Compound  Symmetry  Functional  Result  experimental value
Ba₂CuTeO₆  I4/mmm, no. 139  DFT-HSE06  calculated minimum direct band gap 3.21 eV; ρ_calc 6.87 g cm⁻³; energy above the lowest-energy combination of other phases 9 meV per atom  -
β-NaFeO₂  -  DFT-HSE06  calculated minimum direct band gap 4.69 eV; ρ_calc 3.38 g cm⁻³; energy above the lowest-energy combination of other phases -65 meV per atom  density = 3.36 g/cm³ (β, orthorhombic, calculated from X-ray cell)
LiAg₂Cl₃  Cmc2₁, no. 36  DFT-HSE06  calculated minimum direct band gap 3.70 eV; calculated band-gap energy (incl. SOC) 3.63 eV  -
CuAu-ordered CuInS₂  P4̄m2, no. 115  DFT-HSE06  calculated minimum direct band gap 1.13 eV; calculated band-gap energy (incl. SOC) 1.12 eV  CuInS2 (I-42d): band gap = 1.5 eV (optical absorption and thermoreflectance), band gap = 1.55 eV (bulk)
Rb₃TaTe₃Se  R3m, no. 160  DFT-HSE06  calculated minimum direct band gap 2.14 eV  -
Sr₂OTe  P4/nmm, no. 129  DFT-HSE06  calculated minimum direct band gap 2.84 eV  -
dolomite-type BaTi(BO₃)₂  -  DFT-HSE06  calculated minimum direct band gap 4.24 eV  -
Li₃CuV₄O₁₂  C2, no. 5  DFT-HSE06  calculated minimum direct band gap 1.97 eV  -